Computed values

MACE-MPA-0 (machine-learned potential) predicts that monoclinic Al4ScYN6 (#8) has an energy of formation of -1.26 eV/atom. PBEsol predicts that the (101) surface of tetragonal Fe2B (I4/mcm) (6.4 Å film) has a net moment of 1.38 μB/atom. LDA predicts that the (11-20) hexagonal AgSrAs surface (#194) (t_film = 6.7 Å) has a surface energy of 1.08 J/m2. PBEsol gives a neutral O interstitial in Os (P63/mmc) (36-atom cell) (remark: doubtful) a density of states within about 0.4 eV of the Fermi level of 0.551 states/eV per atom. MACE-MPA-0 (machine-learned potential) gives hexagonal In9Ni2K (#191) a volume of 24.9 Å³/atom. In the lab, In9Ni2K (P6/mmm) shows a volume of 23.64 Å³/atom (293 K, diffraction). PBEsol predicts that the (11-20) rhombohedral AlYN2 surface (#160) (t_film = 6.8 Å) has an ionization energy of 3.58 eV. PBE predicts that V_Ag^{0} in cubic AlAg2Mg (#225) (supercell of 32 atoms) has a mean outward shift of the defect site's first shell of neighbours of -0.096 Å and a largest shift of a host atom of 0.199 Å. HSEsol gives the (11-20) surface of Mg2CdZn2S5 (R3m) (3.9 Å film) a calculated band gap of 3.59 eV. SevenNet-l3i5 (machine-learned potential) predicts that rhombohedral Ga2In3P4As (#160) has a shear modulus (Hill average) of 35.40 GPa, a Young's modulus (Hill average) of 88.79 GPa, an elastic constant C11 of 110.0 GPa, an elastic constant C12 of 36.12 GPa, an elastic constant C13 of 33.39 GPa and an elastic constant C33 of 115.7 GPa. r²SCAN+D4 predicts that a sheet of In3GaSe4 (Pm) (2 layers) has a mean electron mass of 0.17 m_e. PBE gives monoclinic Hf3Ge2SiN8 (#12) (remark: doubtful: it includes the strain energy of another functional's geometry) an energy of formation of -0.73 eV/atom. r2SCAN gives wurtzite magnesium telluride (remark: doubtful: it includes the strain energy of another functional's geometry) an energy of formation of -1.06 eV/atom. Experimentally, MgTe (P63mc) has a formation enthalpy of -208 kJ/mol (powder, tabulated experimental enthalpy). PW91 predicts that the (10-10) surface of hcp Ru (P63/mmc) (11.8 Å film) (remark: doubtful: it includes the strain energy of another functional's geometry) has a surface energy of 2.95 J/m2. PBEsol predicts that the (11-20) trigonal TaSiC2 surface (#156) (t_film = 8.0 Å) has a work function of 4.15 eV. PBEsol gives the (001) orthorhombic rhodium germanide surface (t_film = 9.7 Å) a work function of 4.63 eV. PET-OMat-S+D3(BJ) (machine-learned potential) predicts that a neutral Cs vacancy in elpasolite Cs2NaYF6 (Fm-3m) (30-atom cell, from the pure elements) has a defect formation energy of 6.08 eV. PBEsol gives the (11-20) rhombohedral AlGaSbAs surface (#160) (t_film = 8.3 Å) an electron affinity of 4.17 eV. PBEsol predicts that monoclinic AlGa3N4 (#8) has an energy of formation of -0.80 eV/atom. PET-OMAD-S (machine-learned potential) gives the (111) face of cubic Ag (silver) (#225) (t_film = 7.2 Å) a surface energy of 1.01 J/m2. Experimentally, Ag (Fm-3m) has a mean surface energy of 1.14 J/m² (crystal-vapor). r2SCAN predicts that hexagonal VWS4 (#187) has a density of states within about 0.4 eV of the Fermi level of 0.123 states/eV per atom, a spin polarisation near the Fermi level of -33.70 % and a largest spin moment on one atom of 0.965 μB. PBE gives the (010) surface of GaAl4As5 (Cm) (4.0 Å film) an ionization energy of 5.58 eV. LAK gives a 2D sheet of Sn2Ge2SeS7 (remark: doubtful) an ionization energy of 6.85 eV. HSE06@PBE gives the (11-20) surface of Zn2AsI (P3m1) (8.3 Å film) an ionization energy of 5.66 eV. optB86b-vdW predicts that the (11-20) trigonal AlGaNP surface (#156) (t_film = 3.5 Å) has an ionization energy of 5.67 eV. PBE gives the (010) monoclinic BiSbSeTe2 surface (#8) (t_film = 8.5 Å) a mean distance to the nearest neighbour of 2.769 Å, a distance between the film's outermost nuclei of 11.43 Å and a shortest distance between two atoms of 2.591 Å. LAK predicts that Sb_Sn (site 6 of 6) in monoclinic Sn3Ge5 (#6) (doped with 16.7% antimony) has a density of states within about 0.4 eV of the Fermi level of 0.246 states/eV per atom. PBE+D3(BJ) predicts that a sheet of NbSnSe2Te2 (P2/m) (2 layers) has a calculated band gap of 0.00 eV. PBE+rVV10L gives rhombohedral Al2CdSc4Mg (#166) a density of states within about 0.4 eV of the Fermi level of 0.677 states/eV per atom. MEAM (force field) gives tetragonal NiCo3 (#123) an elastic constant C44 of 103.1 GPa, a Poisson's ratio (Hill average) of 0.308, a longitudinal speed of sound in a polycrystal of 5.973 km/s, a transverse speed of sound in a polycrystal of 3.148 km/s and an elastic Debye temperature of 470.8 K. PET-MAD-S 1.6 (machine-learned potential) predicts that cubic WIn (#221) has a volume of 18.0 Å³/atom. PET-MAD-S 1.6 (machine-learned potential) predicts that cubic PbSn3F8 (#221) (remark: doubtful: the cell and its end members may not have kept one structure) has an energy of mixing from PbF2 and SnF2 in the Fm-3m structure of 1.781 meV/atom. SevenNet-0 (machine-learned potential) predicts that tetragonal Y4O4Br3Cl (#107) has a volume of 23.0 Å³/atom.